Computed values

| Crystal | Symmetry | Functional | Remark | Result | measured |
|---|---|---|---|---|---|
| BaSrRh2Sn2 | P4/nmm | r2SCAN | - | E_form -0.66 eV atom⁻¹ | - |
| AgSrSeF | P4/nmm, no. 129 | r2SCAN | - | magnetic moment 0.00 μ_B/atom | - |
| Ti₃FeCo₂ | P4/mmm, no. 123 | r2SCAN | - | calculated density 6.60 g/cm3; E_compound − E_competing phases 2 meV per atom; cohesive energy 5.05 eV atom⁻¹; DOS at the Fermi level 0.48 per eV per atom | - |
| CsReBr₂Cl₂ | C2/c, no. 15 | a study of an altermagnet's splitting in HSE06 (with r2SCAN+rVV10's k-mesh correction) | - | HSE06 mean altermagnetic band splitting 0.045 eV | - |
| BeV2SiO8 | P-4 | r2SCAN | - | atomic volume 17.2 Å3/atom | - |
| MoB₃P₅ | P3m1, no. 156 | r2SCAN | - | E_form -0.47 eV atom⁻¹ | - |
| KYW₂O₈ | P4/nnc, no. 126 | HSE06 | - | theoretical energy band gap 5.86 eV | KYW2O8 (C2/c): band gap = 4.3 eV (single crystal) |
| Fe₃O₅ | P1̄, no. 2 | r2SCAN+U | - | max. atomic moment 3.88 Bohr magnetons; spontaneous magnetization 0.57 T; unsigned degree of spin polarisation at E_F 100 %; FM stabilisation energy against the most favourable competing order -143 meV per magnetic atom | - |
| 2H-TaS₂ | P6₃/mmc, no. 194 | r2SCAN+D4 | - | atomic volume 20.0 Å3/atom | volume = 19.18 Å³/atom (diffraction) |
| CeTiS₂ | P3̄m1, no. 164 | PBE | - | magnetic moment 0.00 μ_B/atom | - |
| Ba2InBSe5 | P2/m | PBE | - | atomic volume 32.1 Å3/atom | - |
| Co₃O₄ | Cmmm, no. 65 | r2SCAN | - | E_form -1.31 eV atom⁻¹ | Co3O4 (Fd-3m): formation enthalpy = -900 kJ/mol (298 K) |
| V₃O₂F₄ | P4₁2₁2, no. 92 | r2SCAN+rVV10 | - | theoretical E_g (direct) 0.31 eV | - |
| Hf2Be4O | P-6m2 | r2SCAN | - | bulk modulus B 143 GPa | - |
| Ba₂SrMoO₆ | I4/m, no. 87 | r2SCAN | - | calculated density 5.85 g/cm3; E_compound − E_competing phases -14 meV per atom; cohesive energy 5.72 eV atom⁻¹ | - |
| TlPrHgTe₃ | P6₃mc, no. 186 | r2SCAN+rVV10 | - | elastic shear modulus 12 GPa; elastic modulus 32 GPa | - |
| Hf5Os2Ir4Sn3 | R3m | PBE | - | theoretical E_g (direct) 0.51 eV | - |
| Mg2NiIrO6 | R3 | r2SCAN+U | the magnetic order is undecided | max. atomic moment 1.63 Bohr magnetons; spontaneous magnetization 0.00 T | - |
| Ra₂TiTcO₆ | Amm2, no. 38 | r2SCAN+rVV10 | - | atomic volume 13.5 Å3/atom | - |
| CsTi2Cl7 | P2/c | r2SCAN | - | calculated density 2.95 g/cm3; E_compound − E_competing phases -15 meV per atom; cohesive energy 3.96 eV atom⁻¹ | - |
| Cs2K4AsP | P4/mmm | r2SCAN+rVV10 | - | calculated density 3.28 g/cm3; E_compound − E_competing phases 1 meV per atom; cohesive energy 1.90 eV atom⁻¹ | - |
| CsHgSb | P6₃/mmc, no. 194 | HSEsol | - | calculated density 6.43 g/cm3 | - |
| CrSnF8 | Cmmm | r2SCAN+rVV10 | - | atomic volume 11.9 Å3/atom | - |
| NaFeF₄ | P3̄, no. 147 | PBE | - | max. atomic moment 3.87 Bohr magnetons; spontaneous magnetization 0.00 T; FM stabilisation energy against the most favourable competing order -106 meV per magnetic atom | - |
| Li₂Ca₂MgO₄ | R3̄m, no. 166 | r2SCAN | - | calculated density 3.10 g/cm3; E_compound − E_competing phases 63 meV per atom; cohesive energy 4.95 eV atom⁻¹ | - |
| Mn₂S₃ | R3̄c, no. 167 | r2SCAN | - | atomic volume 18.0 Å3/atom | - |
| Hf3Zr3N | R3 | PBEsol, harmonic | - | lowest non-acoustic phonon frequency at Γ using the PBEsol functional (negative values denote imaginary modes) 87 cm^-1; GGA-PBEsol frequency of the top Gamma-point phonon excluding the LO shift 516 cm^-1; min ω_ph(q) over cell-doubling q (PBEsol, < 0 if imaginary) 60 cm^-1; most negative imaginary-mode wavenumber calculated with the PBEsol functional (0 if none) 0 cm^-1; maximum lattice vibrational frequency at the PBEsol level 517 cm^-1; mean vibrational frequency calculated with the PBEsol functional 188 cm^-1 | - |
| Gd₂Mn₂I | Cmcm, no. 63 | r2SCAN+rVV10 | - | atomic volume 25.5 Å3/atom | - |
| LiLuO₂ | R3̄m, no. 166 | r2SCAN | - | calculated density 7.65 g/cm3; E_compound − E_competing phases 76 meV per atom | - |
| Sr3BeO4 | P-43m | r2SCAN+rVV10 | - | E_form -2.56 eV atom⁻¹ | - |
| K2Cu2HfS4 | C222 | r2SCAN+rVV10 | - | magnetic moment 0.00 μ_B/atom | - |
| KNbF6 | Cmcm | PBE | - | calculated density 1.85 g/cm3; E_compound − E_competing phases 17 meV per atom; cohesive energy 5.03 eV atom⁻¹ | - |